{"compound": "B2 NiGa", "method": "PBE", "remark": "without LO-TO splitting", "highest Γ-point phonon frequency [cm⁻¹]": 198}
{"compound": "intermetallic Fe₄PtNi₅", "space_group": "P2/m", "method": "SevenNet-0 (machine-learned potential)", "lowest zone-centre optic mode frequency (negative when imaginary) [cm⁻¹]": 60.46}
{"compound": "MnFeCo2Ni4", "space_group": "Pmm2", "system": "+0.75% biaxial strain in the (001) plane", "method": "PBEsol", "first-shell Ni bond distance (max.) [Å]": 2.486, "perpendicular strain ε_⊥ along the (001) normal [%]": -0.833}
{"compound": "ZnO (zinc oxide)", "system": "+0.75% equibiaxial strain in (0001)", "method": "HSE06@PBE", "calculated smallest valence-to-conduction band gap at the same k-point [eV]": 2.445, "observed": "unstrained ZnO (P63mc): band gap = 3.37 eV (powder, 10 K, photoluminescence)"}